Calculated properties

- Na4BaP2 (No. 166): PBEsol theoretical direct band gap 0.942 eV
- SeO2 (No. 40): DD-PBE0 theoretical direct band gap 6.347 eV
- SnGeSi4 (No. 44), under an applied pressure of 0.5 GPa: M05-2X theoretical direct band gap 2.662 eV
- ZnSnP2 (No. 115), (001) biaxial strain, ε = +1.6%: CAM-B3LYP theoretical direct band gap 3.586 eV [observed: unstrained ZnSnP2 (chalcopyrite, I-42d): band gap = 1.66 eV (at Γ)]
- FrAg3S2 (No. 164): DD-RSH-CAM+SOC theoretical direct band gap 4.143 eV
- GaAl4N5 (Immm): GW (G0W0@r²SCAN) theoretical direct band gap 5.199 eV
- zincblende CaTe: HSE06 theoretical direct band gap 3.887 eV
- InGa5AlAs7 (No. 160): HSE06 theoretical direct band gap 1.011 eV, directionally averaged hole effective mass (harmonic mean) 0.209 mₑ
- AlBiO3 (No. 12), (001) biaxial strain, ε = -1%: PBEsol theoretical direct band gap 2.749 eV
- LiO (No. 136), (001) biaxial strain, ε = -1%: TASK theoretical direct band gap 5.173 eV [observed: unstrained LiO (P63/mmc): optical gap = 3.0 eV (powder, 295 K, UV/Vis diffuse reflectance)]
- In2Al3As5 (I-4m2), at 1 GPa: LDA (remark: doubtful: the result may owe much to the strain of another method's geometry) theoretical direct band gap 0.736 eV
- GaS (No. 166): r²SCAN0 theoretical direct band gap 3.614 eV [observed: GaS (3-layer polytype, R-3m): band gap = 2.55 eV (film, room-temperature photoluminescence)]
- ordered PbS0.2Se0.2Te0.6 (No. 160): r2SCAN theoretical direct band gap 1.317 eV
- ordered Ag2ZnSiSe1.5S2.5 (No. 1), +1.5% strain applied along the [100] axis: GW (G0W0@r²SCAN) theoretical direct band gap 2.591 eV
- B3 AlAs, (111) biaxial strain, ε = +1%: DSH theoretical direct band gap 2.856 eV [observed: unstrained AlAs (zincblende, F-43m): smallest direct gap = 3.02 eV (300 K)]
- trigonal Se (P3121), at 6 GPa: rev-vdW-DF2 (remark: doubtful: the gap is so narrow that the bands may be crossed or inverted) theoretical direct band gap 0.056 eV [observed: Se (P3221) at ambient pressure: smallest direct gap = 1.95 eV (at an unstated temperature)]
- SnGeSTe (R3m), +2.4% biaxial strain in the (0001) plane, other dimensions held: GW (G0W0@HSE06) theoretical direct band gap 0.345 eV
- BaAl2O4 (No. 40), (001) biaxial strain, ε = +1%: DD-RSH-CAM theoretical direct band gap 7.761 eV [observed: BaAl2O4 (P63): optical gap = 6.5 eV (roughly, at 10 K, by ultraviolet excitation spectroscopy, on a powder)]
- Ba2CaZn3O3S3 (No. 146), (0001) biaxial strain, ε = -4.5%: WC theoretical direct band gap 2.594 eV
- ScAl2CNO (No. 166): mBEEF theoretical direct band gap 1.039 eV
- Ga7P3As3Sb (R3m), +2.4% uniaxial strain along [0001], other dimensions held: HSE06 theoretical direct band gap 0.343 eV
- CdBe3S3Se (No. 25): HSE06 theoretical direct band gap 3.618 eV
- ordered AlSi0.25Ge0.75P (No. 8), (001) biaxial strain, ε = -1%: DD-r²SCANH theoretical direct band gap 1.581 eV
- Zn3Mg3Se5Te (No. 156): r²SCAN0 theoretical direct band gap 2.541 eV
- In2Al5P7 (R3m): HSE06 theoretical direct band gap 2.794 eV
- zincblende ZnSe (No. 216), (110) biaxial strain, ε = -1%: LDA theoretical direct band gap 1.292 eV [observed: unstrained ZnSe (zincblende, F-43m): band gap = 2.7 eV (298 K)]
- ordered ZnSn0.5Si0.5As1.5P0.5 (No. 1): HSE06 theoretical direct band gap 1.613 eV
- Sr2YSbO6 (C2/m): optB88-vdW theoretical direct band gap 3.252 eV
- YGaCO (No. 166), -4.5% strain applied along the [1-100] axis: DD-r²SCANH theoretical direct band gap 2.556 eV
- Ca2Zn2SeTe3 (Cm): HSE06 theoretical direct band gap 1.865 eV, directionally averaged hole effective mass (harmonic mean) 0.656 mₑ
- LiZrPtIn (No. 216): HSE06 theoretical direct band gap 2.113 eV
- ordered Mg0.4Cd0.6Se (No. 166), +5.4% shear deformation between [1-100] and [11-20]: DD-r²SCANH theoretical direct band gap 1.734 eV